According to PBE+U, GdFe10Si2 (Immm) has a net moment of 1.0 μB per atom. In experiments on GdFe10Si2 (ThMn12 type, I4/mmm), the saturation moment per atom is 0.877 μB (4.2 K).

At the PBE level, Cu6SbAsS8 (Pm) (+2.4% biaxial strain in the (100) plane) shows a density of states within about 0.4 eV of the Fermi level of 0.367 states/eV per atom, an energy relative to the unstrained cell of 8.860 meV/atom and a mean in-plane stress, positive in tension of 3.052 GPa.

According to PBE+D3(BJ), Cd2SeTe (P3m1) has a volume of 32 Å³ per atom.

At the LDA level, niobium (Fm-3m) (remark: doubtful: the cell is unstable against strain in DFT) shows an elastic constant C11 of -27.97 GPa, an elastic constant C12 of 288.7 GPa and an elastic constant C44 of -75.85 GPa.

According to PBE, a two-dimensional crystal of manganese(II) iodide (remark: not the ground state) has an energy of formation of -0.7 eV per atom.

According to HSE06@PBE, ordered In0.25Ga0.75Te0.5Se0.5 (P3m1) (-2.4% biaxial strain in the (0001) plane, other dimensions held) has a computed smallest direct gap of 1.314 eV.

At the PBE level, magnesium hafnate (R3c) shows a computed band gap of 5.2 eV.

According to SevenNet-0 (machine-learned potential), Ge2BiSb3S8 (Cm) (remark: doubtful: it includes the strain energy of another functional's geometry) has an energy of formation of -0.1 eV per atom.

According to SCAN, KNbSe3 (R3m) has a mean electron mass of 0.41 electron masses.

At the PBE level, WFeCo2P2 (Pmc21) (-3% biaxial strain in the (001) plane) shows a net moment of 0.5 μB per atom.

At the LDA level, TiPtS4 (P2/m) shows a volume of 18 Å³ per atom.

According to PBE+rVV10L, WCr2B3 (C2/m) (remark: doubtful: it includes the strain energy of another functional's geometry) has an energy relative to the Amm2 order of 9.686 meV/atom.

According to PBEsol, Sn2PbSi (R3m) (+2% uniaxial strain along [0001]) has a density of states within about 0.2 eV of the Fermi level of 0.135 states/eV per atom, an energy relative to the unstrained cell of 2.818 meV/atom and a uniaxial stress, positive in tension of 1.415 GPa.

At the rev-vdW-DF2 level, ordered Ga0.5Sc0.5N (P4/mmm) shows a computed band gap of 0.0 eV.

At the PET-OMAD-S (machine-learned potential) level, α-PbO2-type titanium dioxide (-1.5% biaxial strain in the (001) plane) shows a volume of 10 Å³ per atom. When unstrained TiO2 (P42/mnm) is measured, the volume is 10.38 Å³/atom (diffraction).

According to GW (G0W0@PBE), rutile-type zirconia has a computed band gap of 5.2 eV. Experimentally, ZrO2 (phase not stated) has a band gap of 5.8 eV (indirect).

According to HSE06@PBE, barium chloride (P-3m1) has a computed band gap of 6.3 eV.

At the MACE-MPA-0 (machine-learned potential) level, TiIrCo2 (P4/mmm) (-0.5% biaxial strain in the (110) plane) shows a volume of 13 Å³ per atom.

At the MS2 level, 2H-silicon carbide shows a mean electron mass of 0.36 electron masses. Measurements on SiC (α, wurtzite, P63mc) find an electron mass of 0.6 m_e.

According to MACE-MPA-0 (machine-learned potential), Li3N (P6/mmm) (+2% biaxial strain in the (0001) plane, other dimensions held) has an energy relative to the unstrained cell of 4.262 meV/atom and a mean in-plane stress, positive in tension of 2.916 GPa.

At the optB88-vdW level, LaAl2NbO7 (Cmcm) (remark: doubtful: it includes the strain energy of another functional's geometry) shows an energy of formation of -3.2 eV per atom.

At the PBEsol level, Al3Sn (I4/mmm) (remark: doubtful) shows a mean Fermi velocity of 10.90 10⁵ m/s.

According to PET-OMat-S (machine-learned potential), Pb5Ge11 (P3m1) (remark: without LO-TO splitting) has a top optical phonon of 229 cm⁻¹.

According to PET-OMat-S (machine-learned potential), Lu2Si2O7 (C2/m) has a volume of 13 Å³ per atom. Experimentally, it has a volume of 12.51 Å³/atom (293 K, diffraction).

At the GFN1-xTB (tight binding) level, W2S3Se (P3m1) shows a shear modulus (Hill average) of 38.50 GPa, a Young's modulus (Hill average) of 95.59 GPa, an elastic constant C11 of 200.2 GPa, an elastic constant C12 of 34.04 GPa and an elastic constant C13 of 13.96 GPa.

According to SevenNet-l3i5 (machine-learned potential), C11b NbSi2 (I4/mmm) has a lowest optical phonon at the zone centre (negative if imaginary) of 297.1 cm⁻¹.

At the r2SCAN level, Hf4Ti3N7 (R-3m) shows a lattice constant a of 3.129 Å, a lattice constant c of 53.17 Å, a density of 10.56 g/cm³, a mean distance to the nearest neighbour of 2.193 Å, a shortest distance from Hf to its first shell of neighbours of 2.214 Å and a longest distance from Hf to its first shell of neighbours of 2.255 Å.

At the WC level, Sr2ZrSnO6 (I4/m) shows a mean electron mass of 0.49 electron masses.

According to GFN1-xTB (tight binding), TiPt2Se6 (P-3m1) has a computed band gap of 0.0 eV.

According to PBE, LiPt7 (Fm-3m) has a volume of 15 Å³ per atom. Experiment gives it a volume of 14.41 Å³/atom (diffraction).

At the r2SCAN level, MnSbO3 (C2/m) shows a computed gap between filled and empty bands at the mesh's k-points, which can be wider than the band gap (0 if under 0.1 eV) of 0.00 eV.

At the MACE-MPA-0 (machine-learned potential) level, Ta3AlC2 (P63/mmc) (-1.5% uniaxial strain along [0001]) shows a volume of 13 Å³ per atom. In the lab, unstrained Ta3AlC2 (P63/mmc) shows a volume of 13.32 Å³/atom (293 K, diffraction).